DFT results

Task: estimate the PBEsol result for CeLaOs₄ (F4̄3m, cubic) (remark: doubtful).
Answer: DOS near E_F (about ±0.2 eV) 0.805 states/eV per atom

Task: estimate the MACE-MPA-0 (machine-learned potential) result for Ce₂MnN₂Cl₂ (I4/mmm, tetragonal) (uniaxial strain ε = +1% along [001]).
Answer: strain energy 0.193 meV atom⁻¹ and uniaxial tensile stress (negative in compression) 0.285 GPa

Task: estimate the PBE result for MgCuW2O8 (P2).
Answer: highest spin magnetic moment among all atomic sites 0.768 Bohr magnetons

Q: What does EAM (force field) give for FeCoPdNi (Pmmm, orthorhombic) ((100) biaxial strain, ε = +1.5%)?
A: The mean atomic volume is 12.4 Å³ per atom.

Q: What does EAM (force field) give for FePdPt₂ (Pmmm, orthorhombic)?
A: The incompressibility is 260 GPa.

Q: What does CHGNet 0.3.0 (machine-learned potential) give for a sheet of Ge2SSe (+2% uniaxial strain in its plane, at right angles to a shortest lattice vector) (remark: doubtful: it relaxed to a cell whose proportions differ from the given one's by over 8%)?
A: The frequency of the lowest Γ-point optical mode (negative values denote imaginary frequencies) is 59.82 cm-1.

Q: What does PBE give for GeFe2O4 (Fd-3m) (+1.5% biaxial strain in the (111) plane)?
A: The calculated bandgap is 0.00 eV.
As measured, unstrained GeFe2O4 (spinel, Fd-3m) has an optical gap of 2.3 eV (single crystal, approximate, optical absorption edge).

Task: estimate the rigid-ion Morse (force field) result for perovskite magnesium metagermanate (Pnma, orthorhombic) ((001) biaxial strain, ε = -0.5%).
Answer: mean atomic volume 9.3 Å³ per atom
In experiments on unstrained MgGeO3 (C2/c), the volume is 10.88 Å³/atom (293 K, diffraction).